First-principles data

* orthorhombic AlMg₄NbRh₄ [No. 65]: r²SCAN volume per atom 16.0 A^3/atom
* triclinic CuGd₄Hf₂O₁₂ [No. 2]: r²SCAN formation energy per atom -3.20 eV per atom
* orthorhombic Na₂Pd₂Sb [No. 64]: r²SCAN+rVV10 volume per atom 22.3 A^3/atom
* orthorhombic CuH₅Sr₂ [No. 40]: r²SCAN+rVV10 energy relative to the most stable decomposition products -12 meV/atom
* (011)-oriented triclinic Ni₇PdSi₈ surface [No. 2], without spin polarization: r²SCAN surface formation energy 1.78 J/m²
* LaTi7N8 [Fm-3m]: r²SCAN net magnetic moment μ 0.00 μB per atom
* Cu3Ta2O8 [P-1], (010) surface: r²SCAN+U+rVV10 surface formation energy 1.15 J/m²
* rhombohedral CuO₃Ta [No. 167]: HSE net magnetic moment μ 0.00 μB per atom
* hexagonal Cu₄Ni₇Zn [No. 173]: r²SCAN modulus of rigidity 73 GPa, modulus of elasticity 193 GPa
* rhombohedral K₂Na₆Te₆Th [No. 148]: r²SCAN+rVV10 modulus of rigidity 13 GPa, modulus of elasticity 34 GPa
* orthorhombic Al₂NZr₄ [No. 51]: GGA-PBEsol theoretical density 5.58 g cm⁻³, energy relative to the most stable decomposition products 185 meV/atom, N(EF) 0.69 per eV per atom
* (311)-oriented orthorhombic Si₁₆Ta₇W surface [No. 16]: RPBE DFT (RPBE) adsorption energy for H* -0.28 eV, DFT (RPBE) adsorption energy for N* -0.68 eV, RPBE adsorption energy difference E_ads(H) − E_ads(N) 0.40 eV
* (011̄5)-oriented rhombohedral KN₂Se₂Zr₂ surface [No. 166]: r²SCAN workfunction 4.94 eV
* (110)-oriented orthorhombic AgAsCaO₄ surface [No. 62]: r²SCAN surface formation energy 0.69 J/m²
* AlB₂Fe₂ MAB phase, without spin polarization: r²SCAN formation energy per atom -0.17 eV per atom
* cubic B₈Ir₈Ni₁₃ [No. 225]: r²SCAN largest atomic magnetic moment 1.05 μB, magnetic polarization J 0.17 T, Fermi-level spin polarization magnitude 43 %
* monoclinic HfO₁₀Sr₄Ti₂ [No. 4]: HSE theoretical VBM–CBM gap 4.01 eV
* (0001)-oriented hexagonal BeCMg surface [No. 194]: r²SCAN (remark: may be polar) surface formation energy 2.10 J/m²
* BSe [C2/m], (20-1) surface: HSE06, as a correction to r²SCAN+rVV10 ionisation energy calculated with HSE06 5.42 eV, HSE06 electron affinity of the most stable surface 2.55 eV
* monoclinic N₁₀Pb₂Zr₁₁ [No. 12]: r²SCAN elongation of the equilibrium morphology 1.01, flatness of the crystal's equilibrium form 15.06, fraction of the Wulff shape covered by the predominant {hkl} family 89 %, area-weighted mean surface energy from the Wulff construction 0.27 J/m², ECS sphericity 0.35
* orthorhombic CuK₂Se₄V [No. 70]: r²SCAN electronic dielectric permittivity εel (r2SCAN meta-GGA) 6.18
* orthorhombic CuMo₁₁O₄₈Ta₁₂ [No. 65]: r²SCAN+U volume per atom 11.9 A^3/atom
* Li2ZnMn3O8 [P213]: r²SCAN largest atomic magnetic moment 2.46 μB, magnetic polarization J 0.78 T, energy advantage of parallel spin alignment over the best alternative arrangement 2 meV per magnetic atom; vs observed: LiZn0.5Mn1.5O4 (alloy, spinel): ordered moment 1.98 μB (powder, for Mn, 1.5 K, neutron diffraction), saturation moment per atom 0.606 μB (4.2 K)
* SrMgRuSi2 [P4/nmm]: GGA-PBEsol formation energy per atom -0.52 eV per atom
* orthorhombic Gd₂O₅Ti [No. 62]: r²SCAN theoretical VBM–CBM gap 3.76 eV
* (101̄)-oriented monoclinic Al₃N₄Sc surface [No. 8]: r²SCAN surface formation energy 1.94 J/m²
* cubic Ba₃O₄Zn [No. 220]: r²SCAN net magnetic moment μ 0.00 μB per atom
* tetragonal CuRh₃ [No. 139]: r²SCAN theoretical density 11.67 g cm⁻³, energy relative to the most stable decomposition products 30 meV/atom, cohesive energy 5.02 eV per atom, N(EF) 1.13 per eV per atom
* Na3Al13Te20 [R3], (21-31) surface: r²SCAN+rVV10 (remark: perhaps lowered by a distortion) surface formation energy 0.45 J/m²
* orthorhombic BiO₃Rh [No. 63]: G0W0 with the Wannier-Mott model (from r²SCAN) (remark: estimated for the indirect exciton, with the direct one at 1.83 eV, and with the binding by the Wannier-Mott model) theoretical optical energy gap from BSE on top of G0W0 1.49 eV; vs observed: BiO3Rh (Pnma): band gap 1.3 eV (powder, diffuse reflectance)
* tetragonal Se₂Si [No. 122]: r²SCAN net magnetic moment μ 0.00 μB per atom
* cubic O₂Si [No. 217]: r²SCAN volume per atom 18.7 A^3/atom; vs observed: O2Si (P3221): volume 12.57 Å³/atom (diffraction)